| Formula | Space group | System | Theory | Remark | Result | expt. |
|---|---|---|---|---|---|---|
| InMnO3 | P63/mmc | -2.4% biaxial strain in the (0001) plane, other dimensions held | TPSS | not the ground state | electronic density of states near the Fermi level (within about 0.2 eV) 0.138 states/eV per atom; spin polarization around the Fermi energy -27.87 %; maximum local spin moment 3.338 μB | InMnO3 (P63cm): ordered moment 3.25 μB (for Mn, at 1.5 K, by neutron diffraction, on a powder) |
| In₂GeHfO₇ | Cm, monoclinic | (001)-plane biaxial strain: +3%, cell clamped out of plane | HSE06@PBE | - | calculated bandgap energy 3.78 eV | - |
| CuCo2Ni | P-6m2 | - | PET-OMat-S (machine-learned potential) | without LO-TO splitting | highest-frequency Γ mode without LO–TO splitting 279 1/cm | - |
| Ti2NbTaSi4 | Pmmm | -1.6% biaxial strain in the (010) plane | PET-OMAD-S (machine-learned potential) | - | strain energy E_s 8.826 meV atom⁻¹; average in-plane normal stress (+ tensile, − compressive) -6.128 GPa | - |